[DFT-r2SCAN] LaCo2 (space group P6/mmm), (11-20) facet, film 5.8 angstroms in thickness: workfunction = 3.01 eV
[HSE06+D3(BJ)] Pt2Se3Te (space group P1), Pt_Te^0 (site 2 of 2), periodic cell with 36 atoms: DOS within ~0.4 eV of E_F = 0.128 states/eV per atom
[DFT-r2SCAN] Ba3SiCl2 (space group Immm), V_Cl^0, periodic cell with 30 atoms: net μ_spin per cell = 1.001 μ_B, maximum local spin moment = 0.029 μ_B
[PBEsol+D3] Li2O (space group Pnma): computed energy band gap = 5.73 eV; vs experiment: Li2O (Fm-3m): band gap 8.0 eV